Computed values

We ran DFT-r2SCAN on TlCuIn₂Se₄ (R3m, rhombohedral) and found that its density is 6.80 g/cm^3 and its atomization energy per atom is 3.16 eV/atom.

We ran our DFT code (PBE, 216 sites) and PyCCE on the NV⁻ center in diamond with 3% ¹³C under (+1.2, +1.2, 0)% strain and found that its contact hyperfine parameter a for ¹³C on site C1 is 113 MHz, its nuclear memories per centre is 1.07, its T2* is 0.484 µs and its spin coherence time T2 is 0.341 ms.

When Rb₆Na₂Nb₂O₉ (P1̄, triclinic) is calculated with DFT (LDA), the formation energy per atom is -2.21 eV/atom.

We ran DFT-PBE on the (110) surface of CsCl-type YIr and found that its electron work function is 3.75 eV.

When Rb2SiF6 (Fm-3m) is calculated with DFT-r2SCAN, the formation energy per atom is -3.42 eV/atom. In experiments on Rb2SiF6 (Fm-3m), the formation enthalpy is -678.4 kcal/mol (298 K).

When Nb₂WO₆(SeO₃)₂ (R3̄, rhombohedral) (no spin) is calculated with HSE06+D3, the average volume per atom is 14.2 Å^3/atom.

We ran VASP (PBEsol with hybrid band edges) on Si with 7% Ge, doped with 10^20.21 cm⁻³ Ga, grown at 450 °C and found that its log10 hole carrier concentration (cm-3) is 20.14, its thermal ionisation energy of the acceptor is 0.0406 eV and its μ − μ_sat is 0.657 eV.

When Sn in +2.5% strained Ge(001) in the presence of I (Δμ = −0.3 eV) is calculated with DFT-r2SCAN, the γ is 0.575 J/m2, the distance to the nearest phase boundary is 0.43 eV and the segregation energy E_seg is -0.344 eV.

We ran DFT-r2SCAN on K₄Mo₃O₁₀(OH)₂ (P1, triclinic) and found that its total magnetic moment per atom is 0.00 Bohr magnetons per atom.

When ThRu (Pm3̄m, cubic) is calculated with DFT-PBE, the total magnetic moment per atom is 0.00 Bohr magnetons per atom.

When the (0001) surface of BaY₂Au₃Ge₃ (P3̄m1, trigonal) is calculated with DFT-PBE, the electron work function is 1.64 eV.

We ran r2SCAN+rVV10 on TlAgTe (Pnma, orthorhombic) and found that its formation energy per atom is -0.24 eV/atom. In experiments on it, the formation enthalpy is -63.59 kJ/mol (298 K, EMF).